Calculations on BaSrAl8 (space group Cmmm) (+1.6% uniaxial strain along [100]) with SevenNet-0 (machine-learned potential) yield an average volume per atom of 23.2 Å3/atom. With PBEsol, we obtain for cubic TiSiO₄ (space group F4̄3m, No. 216) an average volume per atom of 20.8 Å3/atom. With PBE, we obtain for rhombohedral ZnCd₄Mg₂S₇ (space group R3̄m, No. 166) an average volume per atom of 19.3 Å3/atom. With PET-OMat-S (machine-learned potential), we obtain for CoNiCuAl3 (space group P4mm) an average volume per atom of 12.3 Å3/atom. With PBE, we obtain for Ti2CrCN2 (space group P-3m1) an average volume per atom of 9.5 Å3/atom. Calculations on hexagonal Hg₂Sr₂CTe (space group P6̄, No. 174) with PBE yield an average volume per atom of 27.3 Å3/atom. Calculations on monoclinic HfO2 (space group P21/c) with MACE-MPA-0 (machine-learned potential) yield an average volume per atom of 11.8 Å3/atom. Experimentally, it has a volume of 11.53 Å³/atom (diffraction). Calculations on tetragonal Pd₃La₄O₁₀ (space group I4/mmm, No. 139) with SevenNet-l3i5 (machine-learned potential) yield an average volume per atom of 14.0 Å3/atom. With rev-vdW-DF2, we obtain for monoclinic FeCl₂ (space group C2/m, No. 12) (ε_[010] = +1.5%, uniaxial) (remark: not the ground state) an average volume per atom of 20.7 Å3/atom. When unstrained FeCl2 (R-3m) is measured, the volume is 21.91 Å³/atom (diffraction). Calculations on In3ScO6 (space group R3) with PBE yield an average volume per atom of 13.1 Å3/atom. Calculations on orthorhombic ZnB₄Sn (space group Pmmm, No. 47) with PET-MAD-S 1.6 (machine-learned potential) (remark: doubtful: it relaxed to a cell whose proportions differ from the given one's by over 8%) yield an average volume per atom of 10.9 Å3/atom. With PBE, we obtain for rhombohedral ZnGaInO₄ (space group R3m, No. 160) (ε_[11̄00] = -1.5%, uniaxial) an average volume per atom of 12.1 Å3/atom. With PBE+D3(BJ), we obtain for hexagonal MoNbS₂Se₂ (space group P6̄m2, No. 187) an average volume per atom of 19.2 Å3/atom. With r2SCAN, we obtain for rhombohedral BiSnSbSe₄ (space group R3m, No. 160) (ε_[0001] = -2%, uniaxial) an average volume per atom of 27.1 Å3/atom. With PBEsol, we obtain for tetragonal TlZr (space group P4/nmm, No. 129) an average volume per atom of 22.8 Å3/atom. Calculations on rhombohedral CdSnTe₂ (space group R3̄m, No. 166) with PET-OMat-S (machine-learned potential) yield an average volume per atom of 30.7 Å3/atom.